DFT results

cubic NaRa2O6I (space group Fm-3m, no. 225) | DFT (PBEsol) | static relative permittivity: 13.1
α-Al4SiC4 | DFT (PBEsol) | static relative permittivity: 15.8
Sr2ThLi2Te5 (space group C2/m) | DFT (PBEsol) (remark: doubtful) | static relative permittivity: 16.5
rock-salt BaO | DFT (PBEsol) | static relative permittivity: 109.6 [experimental value: static permittivity 34 (dielectric measurement up to radio frequencies)]